How well do first-principles methods describe kesterite Cu2NiSnSe4?

Lattice constant a: calculated: PBEsol 5.54 Å | experiment: 5.665 Å (powder X-ray diffraction)
Band gap: calculated: PBE 0.00 eV; PBEsol 0.00 eV | experiment: 1.1 eV (powder, diffuse reflectance)
Lattice constant c: calculated: PBEsol 11.19 Å | experiment: 11.34 Å (powder X-ray diffraction)